Calculated properties

LaSc2LuO6 (R3, #146), on the lattice of LaSc2BiO6; hybrid DFT (HSE06); calculated minimum vertical band gap: 5.747 eV
Sn2SiS4 (P21/c), +4.5% uniaxial strain along [010], other dimensions held; DFT (LDA); calculated minimum vertical band gap: 1.966 eV; vs experimental value: unstrained Sn2SiS4 (monoclinic, P21/c): band gap 2.0 eV
mercury monoxide (P3_221, #154); GW (G0W0 from PBE); calculated minimum vertical band gap: 2.297 eV
Li2TaSbO6 (R3, #146), at 6 GPa; HSE06@PBE; calculated minimum vertical band gap: 5.323 eV
MgCd2Zn3Se6 (P31m, #157), -1.2% uniaxial strain along [1-100]; HSE06@PBE; calculated minimum vertical band gap: 2.142 eV
GeSi3O8 (Pmmm), -1.5% uniaxial strain along [001], other dimensions held; RPBE; calculated minimum vertical band gap: 4.183 eV
ScInAl2O6 (P-3m1), at 9 GPa; GW (G0W0 from PBE); calculated minimum vertical band gap: 5.317 eV
CdZnF4, sheet; HSE06@PBE; calculated minimum vertical band gap: 6.376 eV
BaSrZr2O6 (Pmm2, #25), -2% uniaxial strain along [100]; HSE06@PBE; calculated minimum vertical band gap: 5.551 eV
MgGeO2 (C2/m, #12); DFT (PBE); calculated minimum vertical band gap: 2.574 eV
TlAlO2 (Fd-3m, #227); HSE06@PBE; calculated minimum vertical band gap: 3.807 eV
tetragonal Ruddlesden-Popper Sr3Hf2O7 (I4/mmm); r2SCAN+rVV10; calculated minimum vertical band gap: 4.471 eV
InGaN2 (P3m1); revPBE+D3(BJ); calculated minimum vertical band gap: 0.393 eV; vs experimental value: In0.5Ga0.5N (alloy, wurtzite, P63mc): band gap 1.75 eV (film, 295 K, optical absorption)
Cu2HgSiSe4 (I-4, #82); mBJ; calculated minimum vertical band gap: 0.689 eV
Al4P3As (R3m), +4.5% shear strain between [0001] and [11-20]; GW (G0W0 from PBE); calculated minimum vertical band gap: 2.771 eV
galena (PbS) (Fm-3m); DFT (PBE); calculated minimum vertical band gap: 0.497 eV; vs experimental value: smallest direct gap 0.41 eV (rocksalt, 300 K, direct)
Na5LiS6 (Amm2, #38), at 2 GPa; WC; calculated minimum vertical band gap: 1.534 eV
SnPtSe4, freestanding sheet, +2% biaxial strain in its plane; DFT (r2SCAN); calculated minimum vertical band gap: 1.562 eV
Ga3AlP3As (Cm, #8), -1.5% uniaxial strain along [010]; HSE06@PBE; calculated minimum vertical band gap: 2.333 eV
4H-SiC (P63mc), started as P63mc; hybrid DFT (HSE06); calculated minimum vertical band gap: 4.363 eV; vs experimental value: SiC (cubic, F-43m): smallest direct gap 6.0 eV (300 K)
cadmium metavanadate (Fm-3m, #225), at 15 GPa; HSEsol; calculated minimum vertical band gap: 0.956 eV
MoSTe (R3m, #160); optB88-vdW; calculated minimum vertical band gap: 1.282 eV
rock-salt silver monochloride, +1.5% uniaxial strain along [110]; DFT (PBEsol); calculated minimum vertical band gap: 3.006 eV; vs experimental value: unstrained AgCl (Fm-3m): smallest direct gap 5.15 eV (single crystal, direct transition at zone centre)
Al7Te10 (R32, #155), +1% biaxial strain in the (10-10) plane, other dimensions held; HSE06@PBE; calculated minimum vertical band gap: 2.219 eV